{"compound": "LaY2ScO6", "space_group": "R3", "method": "GGA-PBE", "formation energy [eV/atom]": -3.5}
{"compound": "NbMoSe4", "system": "two-dimensional crystal, -0.8% biaxial strain in its plane", "method": "GGA-PBEsol", "density of states within about 0.2 eV of the Fermi level [states/eV per atom]": 0.702, "energy relative to the unstrained cell [meV/atom]": 1.753, "mean in-plane stress, positive in tension [N/m]": -0.952}
{"compound": "Hf3W2N5", "space_group": "R-3m", "method": "GGA-PBEsol", "calculated band gap [eV]": 0.0}
{"compound": "Sr2CuWO6 (strontium copper tungstate)", "space_group": "Fm-3m", "system": "at 2 GPa", "method": "r²SCAN", "magnetic moment [μB/atom]": 0.1}
{"compound": "VSeTe", "space_group": "P-6m2", "system": "on the lattice of MoSeTe", "method": "DFT-LDA", "density of states within about 0.2 eV of the Fermi level [states/eV per atom]": 1.012, "spin polarisation near the Fermi level [%]": -12.27, "largest spin moment on one atom [μB]": 0.549}
{"compound": "CuBr-IV", "space_group": "P4/nmm", "system": "+2.25% biaxial strain in the (001) plane", "measured": "unstrained CuBr (F-43m): volume 23.03 Å³/atom (diffraction)", "method": "PET-OMat-S+D3(BJ) (machine-learned potential)", "volume [Å³/atom]": 21}
{"compound": "MoTiTe4", "space_group": "P-3m1", "method": "optB88-vdW", "remark": "doubtful: it includes the strain energy of another functional's geometry", "formation energy [eV/atom]": -0.4}
{"compound": "GeSb2Te4 (GST-124)", "system": "two-dimensional crystal", "method": "r²SCAN", "remark": "doubtful", "ionization potential [eV]": 4.7}
{"compound": "BaSrZr2O6", "space_group": "P4/mmm", "system": "-1.5% biaxial strain in the (001) plane", "method": "GGA-PBEsol", "lattice constant a [Å]": 4.095, "lattice constant c [Å]": 8.377, "density [g/cm³]": 5.950, "mean distance to the nearest neighbour [Å]": 2.226, "shortest distance from Sr to its first shell of neighbours [Å]": 2.887, "longest distance from Sr to its first shell of neighbours [Å]": 2.896}
{"compound": "K4CdP2", "space_group": "R-3m", "method": "MACE-MPA-0 (machine-learned potential)", "volume [Å³/atom]": 36}
{"compound": "Ag7Mg", "space_group": "P-6m2", "method": "PET-OMat-S (machine-learned potential)", "lowest optical phonon at the zone centre (negative if imaginary) [cm⁻¹]": 71.42}
{"compound": "Mn3Co3Pt2", "space_group": "P4mm", "system": "-2% biaxial strain in the (001) plane", "method": "GGA-PBE", "remark": "not the ground state", "spin polarisation near the Fermi level [%]": -28.01, "largest spin moment on one atom [μB]": 3.426, "mean in-plane stress, positive in tension [GPa]": -4.335}
{"compound": "CsCl-type ruthenium monoaluminide", "system": "-0.5% biaxial strain in the (111) plane", "measured": "unstrained RuAl (Pm-3m): volume 13.39 Å³/atom (diffraction)", "method": "PET-MAD-S 1.6 (machine-learned potential)", "volume [Å³/atom]": 13}
{"compound": "Mn2STe", "space_group": "R-3m", "method": "GGA-PBE", "remark": "not the ground state; doubtful", "formation energy [eV/atom]": -0.2}
{"compound": "ScTeI", "system": "sheet", "method": "PW91", "electron effective mass [m_e]": 0.84}
{"compound": "Ba2LaNbO6", "space_group": "C2/m", "system": "+3% uniaxial strain along [001]", "method": "GGA-PBE", "lattice constant a [Å]": 10.66, "lattice constant b [Å]": 6.058, "lattice constant c [Å]": 6.389, "density [g/cm³]": 5.998, "mean distance to the nearest neighbour [Å]": 2.210, "shortest distance from Ba to its first shell of neighbours [Å]": 2.771}
{"compound": "YScSb4", "space_group": "Amm2", "method": "GGA-PBE", "density of states within about 0.2 eV of the Fermi level [states/eV per atom]": 0.508}
{"compound": "h-BN", "space_group": "P63/mmc", "system": "-3% uniaxial strain along [11-20]", "measured": "unstrained BN (hexagonal, P63/mmc): band gap 6.4 eV (approximate)", "method": "PBE0@PBE", "remark": "doubtful: the step to a band edge, which was taken from another method's bands, may not hold here", "calculated band gap [eV]": 5.6}
{"compound": "RuCo2PdSi8", "space_group": "P2/m", "method": "MACE-MPA-0 (machine-learned potential)", "remark": "without LO-TO splitting", "highest zone-center phonon [cm-1]": 362}
{"compound": "KLaRu2O6", "space_group": "I-42m", "system": "-1.5% biaxial strain in the (001) plane", "method": "r²SCAN", "calculated band gap [eV]": 0.0}
{"compound": "SrHfRu2Ge2", "space_group": "Pmn21", "system": "+1% uniaxial strain along [010]", "method": "GGA-PBE", "density of states within about 0.4 eV of the Fermi level [states/eV per atom]": 0.603, "energy relative to the unstrained cell [meV/atom]": 0.252, "uniaxial stress, positive in tension [GPa]": 0.601}
{"compound": "AlGa7PAs7", "space_group": "Cm", "method": "PBE+D4", "calculated band gap [eV]": 0.6}
{"compound": "fcc elemental silver", "measured": "density 10.5 g/cm³ (cubic close-packed), a = 4.1 Å (fcc, 298 K)", "method": "GGA-PBEsol", "density [g/cm³]": 10.79, "mean distance to the nearest neighbour [Å]": 2.864, "lattice constant a [Å]": 4.050, "mean distance from the Ag site to its 12 nearest neighbours [Å]": 2.864}
{"compound": "CoPtNiAl", "space_group": "Pmmm", "method": "GGA-PBE", "magnetic moment [μB/atom]": 0.4}
{"compound": "MoSeTe", "system": "two-dimensional crystal, +3.6% biaxial strain in its plane", "method": "DFT-LDA", "ionization potential [eV]": 5.4}
{"compound": "Al4NP2As", "space_group": "R3m", "method": "PET-OMat-S (machine-learned potential)", "formation energy [eV/atom]": -0.5}
{"compound": "Hf2S3O", "space_group": "P21", "method": "GGA-PBE", "lattice constant a [Å]": 5.844, "lattice constant b [Å]": 5.983, "lattice constant c [Å]": 6.601, "density [g/cm³]": 6.782, "mean distance to the nearest neighbour [Å]": 2.299, "β of the conventional cell [°]": 95.47}
{"compound": "Ti2CS2", "space_group": "I4/mmm", "system": "+1% biaxial strain in the (001) plane, other dimensions held", "method": "optB88-vdW", "remark": "doubtful", "density of states within about 0.2 eV of the Fermi level [states/eV per atom]": 0.265}
{"compound": "ordered In0.2Al0.8Sb", "space_group": "R3m", "system": "on the lattice of InGa4Sb5", "method": "GGA-PBEsol", "hole mass (harmonic mean over directions) [m_e]": 0.170}
{"compound": "Li2SrMgP2O8", "space_group": "P-3", "method": "GGA-PBE", "volume [Å³/atom]": 11}
{"compound": "B3Al3N5P", "space_group": "P3m1", "method": "GGA-PBE", "formation energy [eV/atom]": -0.8}
{"compound": "La2ScV", "space_group": "Pmm2", "method": "GGA-PBE", "calculated band gap [eV]": 0.0}